* ZnSc2SnN4 in #82, same cell size and shape as ZnAl2SnN4: r2SCAN static dielectric constant κ 10
* antiperovskite Ca3SnO in #221, under biaxial strain of +1.5% in the (110) plane: PBEsol volume per atom 22 Å³ per atom [measured: unstrained Ca3SnO (Pm-3m): volume 22.59 Å³/atom (diffraction)]
* HfIn2Pt2 in #12: HSE06 volume per atom 20 Å³ per atom
* Nb2Pd in I4/mcm, on the lattice of Nb2Ni: rMS-RPBEl density of states within about 0.2 eV of the Fermi energy 0.998 states/eV per atom
* BaMgAu in P-6m2: HSE06 lowest optical phonon frequency at Γ (imaginary shown as negative) 53.99 cm⁻¹
* LaMg2Si2 in #139: SCAN+rVV10 density of states within about 0.2 eV of the Fermi energy 0.426 states/eV per atom
* K2CdSnS4 in #82: mBEEF ΔH_f -1.0 eV/atom
* In2Ga2NSb3 in #156: PET-MAD-S 1.6 (machine-learned potential) volume per atom 27 Å³ per atom
* ScTi in #164, superlattice with a 4 + 4 repeat: LDA (remark: doubtful) ΔH_f 0.1 eV/atom
* CuAu-ordered InGaP2 in P-4m2, +1% uniaxial strain along [001]: PBEsol calculated minimum direct energy gap 0.860 eV [measured: unstrained Ga0.5In0.5P (alloy, F-43m): band gap 1.9 eV (298 K, direct, random alloy (disordered Ga/In))]
* Ru2Rh2Co in #71: PET-OMat-S (machine-learned potential) volume per atom 13 Å³ per atom
* PdAg4Sn in C2/m: HSE06 ΔH_f -0.1 eV/atom
* AuCu3 in #47: LDA ΔH_f 0.0 eV/atom [measured: AuCu3 (Pm-3m): formation enthalpy -29 kJ/mol (320 K)]
* HfNb4 in #166, same cell size and shape as TiNb4: PBEsol calculated band gap E_g 0.0 eV
* Sr2AlNbO6 in #87: r2SCAN (remark: doubtful) m_e* 0.95 m_e
* AcScTeO6 in #149, uniaxial strain ε = +1% along [0001]: PBEsol (remark: without LO-TO splitting) highest optical phonon frequency at Γ 676 cm⁻¹
* Hf4PtZn in #65: HSE06 ΔH_f -0.5 eV/atom
* Si2CN4 in #41, under biaxial strain of +1% in the (001) plane: SCAN0 calculated band gap E_g 6.9 eV
* LaTaO4 in I41/a, +2.4% biaxial strain in the (001) plane: r2SCAN lowest optical phonon frequency at Γ (imaginary shown as negative) 79.26 cm⁻¹
* In in I4/mmm, -2% uniaxial strain along [001]: BLYP (remark: doubtful) elastic strain energy 0.249 meV/atom, longitudinal stress in uniaxial tension (+) or compression (−) -0.038 GPa
* YCuAg in #12: vdW-DF2 volume per atom 22 Å³ per atom
* HfZrGeN in #187, same cell size and shape as HfZrSnN: LDA+SOC density of states within about 0.2 eV of the Fermi energy 0.403 states/eV per atom
* Sb2Se2Te in #166, under an applied pressure of 1.5 GPa: r2SCAN+D3(BJ) calculated band gap E_g 0.3 eV
* Nb2O2IBr3 in P1, +3% uniaxial strain along [010]: r2SCAN+D3(BJ) volume per atom 24 Å³ per atom
* Ta2NiAl3 in #194: HSEsol+SOC calculated band gap E_g 0.0 eV
* Nb3AuN in #221: MACE-MPA-0 (machine-learned potential) (remark: without LO-TO splitting) highest optical phonon frequency at Γ 520 cm⁻¹
* TaNiSi in #216, under an applied pressure of 5 GPa: PBEsol density of states within about 0.2 eV of the Fermi energy 0.726 states/eV per atom, Fermi velocity averaged over the Fermi surface 3.870 10⁵ m/s, orientationally averaged unscreened plasma frequency 4.821 eV, orientation-averaged ρλ product 9.024 10⁻¹⁶ Ω m²
* Ca2CN2I2 in #12: vdW-DF-C09 (remark: without LO-TO splitting) highest optical phonon frequency at Γ 2010 cm⁻¹
* ordered In0.6Ga0.4Sb in #160: HSE06 ΔH_f -0.2 eV/atom
* BiSc3In2N6 in #156: r2SCAN calculated minimum direct energy gap 1.826 eV
* Sc3Ni2Cd in #123: HSE06 B_0 89 GPa
* Ti2Rh2AsP in #115: HSE06 calculated minimum direct energy gap 1.627 eV